Simulation summary

According to r2SCAN+rVV10, Rb₄BiNp₃S₈ (rubidium bismuth neptunium sulfide) [R3̄m] has a magnetization of 0.31 T.
At the r²SCAN level, Ba₂PtO₄ (barium platinum oxide) [I4/mmm] shows a magnetization of 0.019 T and a spin polarization at the Fermi level of -1 %.
At the r2SCAN+rVV10 level, K3Np2PuSe6 [C2/m] shows a magnetization of 0.42 T.
At the r2SCAN+U+rVV10 level, K₃VCl₇ (potassium vanadium chloride) [Cm] shows a magnetization of 0.038 T.
According to r2SCAN+rVV10, Co(BrO₄)₂·6H₂O [P3̄m1] has a magnetization of 0.12 T.
At the r²SCAN level, CoNiPt intermetallic [P2₁/m] shows a magnetization of 0.97 T and a spin polarization at the Fermi level of -70 %.
At the r²SCAN level, Rb₂CuPu₃O₁₂ (rubidium copper plutonium oxide) [P1̄] shows a magnetization of 0.038 T.
According to r2SCAN+rVV10, RbGdCuTe₃ (rubidium gadolinium copper telluride) [Cmcm] has a magnetization of 0.40 T and a spin polarization at the Fermi level of 20 %.
According to r2SCAN+U, RbCaNpBr₆ (rubidium calcium neptunium bromide) [P3̄1c] has a magnetization of 0.13 T.
According to r²SCAN, VNi9Ga2 [P4/mmm] has a magnetization of 0.074 T and a spin polarization at the Fermi level of -72 %.
According to r2SCAN+U, Cs₂NpV₃F₁₂ (cesium neptunium vanadium fluoride) [R3̄m] has a magnetization of 0.47 T and a spin polarization at the Fermi level of 100 %.
At the r²SCAN level, Ba12Ga7O [R-3] shows a magnetization of 0.014 T and a spin polarization at the Fermi level of 31 %.
According to r²SCAN, Ta4Fe3 [I4/mmm] has a magnetization of 0.45 T and a spin polarization at the Fermi level of 0.0 %.
According to r²SCAN, D03 Fe₃Ge has a magnetization of 1.76 T and a spin polarization at the Fermi level of -47 %. In the lab, Fe3Ge (Fm-3m) shows a saturation moment per atom of 1.323 μB (saturation magnetisation).
According to r²SCAN, LaYCo₂Si₄ (lanthanum yttrium cobalt silicide) [Pm] has a magnetization of 0.11 T and a spin polarization at the Fermi level of 28 %.
At the r2SCAN+U level, VHP₂O₇ [P2₁] shows a magnetization of 0.18 T.